Calculated properties

crystal, symmetry, system, theory, remark, result, experimental value
Ge3C, P3m1, "neutral Ge vacancy (next to 3 C), 36-atom cell, Ge-rich", PBE+D3, doubtful: it includes the strain energy of another functional's geometry, formation enthalpy 1.01 eV, -
ReO3-type O3W, -, "neutral O vacancy, 32-atom supercell", PBEsol, -, mean outward relaxation of the nearest neighbours around the defect 0.106 Å; largest displacement magnitude among host-lattice atoms 0.106 Å, -
cadmium antimonide CdSb, "Pbca, No. 61", -, MACE-MPA-0+D3(BJ) (machine-learned potential), -, mean atomic volume 28.8 Å3/atom, volume = 28.46 Å³/atom (diffraction)
ordered W0.25Mo0.75 (0001) surface, "R-3m, No. 166", film thickness 4.6 Å, PBE, -, average nearest-neighbor distance 2.479 Å; separation of the film's two opposite outermost atomic planes 3.155 Å; minimum nearest-neighbour distance 2.415 Å, -
Ra, -, "(110)-cut slab, thickness ≈ 11 Å", PBEsol, -, WF 2.38 eV, -
InGaAlAs3, Imm2, "(010) surface, 6.2 Å film", LDA, doubtful: it includes the strain energy of another functional's geometry, surface energy 0.82 J m-2, -
cadmium mercury zinc sulfide CdHg2ZnS4, "Cm, No. 8", -, PBE+D4, doubtful: the gap is so narrow that the bands may be inverted, harmonic mean of the directional hole effective masses 0.124 m_0, -
Ge2MoSi4W2, "Fmm2, No. 42", -, PBEsol, -, DOS within ~0.4 eV of EF 0.165 states/eV per atom, -
LiB4Ge, Pmmm, "Zn substituting for Li, 1 in 4", PBE+D3, doubtful: it includes the strain energy of another functional's geometry, energy of substitution 1.06 eV, -
Sn2STe3, P2/m, -, PBE+D3(BJ), -, calculated band gap 0.00 eV, -
Sn2Ge3Se2Te2S, Cm, -, PBE, doubtful: it includes the strain energy of another functional's geometry, formation energy referenced to the Cm phases of Sn2Ge3Se2Te3 and Sn2Ge3Se2S3 6.040 meV/atom, -
cesium sulfide Cs2S3, "Cmc2_1, No. 36", "As at the S position (7-fold site), 16.7% As substitution", PBEsol, -, net spin magnetisation per cell 1 μ_B; maximum local spin moment 0.211 μ_B, -
RbKRe4As4, C2/m, "(010) surface, 5.9 Å film", PBEsol, -, DOS within ~0.2 eV of EF 0.967 states/eV per atom, -
GeO8Si2Sn, "P1, No. 1", -, PBEsol, -, calculated density 3.364 g/cm³; average nearest-neighbor distance 1.684 Å; cell length a 5.035 Å; lattice parameter b 5.042 Å; unit-cell parameter c 7.303 Å; average distance between Sn and its 5 nearest neighbours 2.196 Å, -
LaRu2Si2, I4/mmm, "Au substituting for Ru, 1 in 10", PBE, -, DOS within ~0.4 eV of EF 0.475 states/eV per atom, -
MnNiTe2, R-3m, "(11-20) surface, 7.6 Å film", PBEsol, -, DOS within ~0.2 eV of EF 0.704 states/eV per atom; spin polarization P close to the Fermi level 14.85 %; maximum local spin moment 3.963 μ_B, -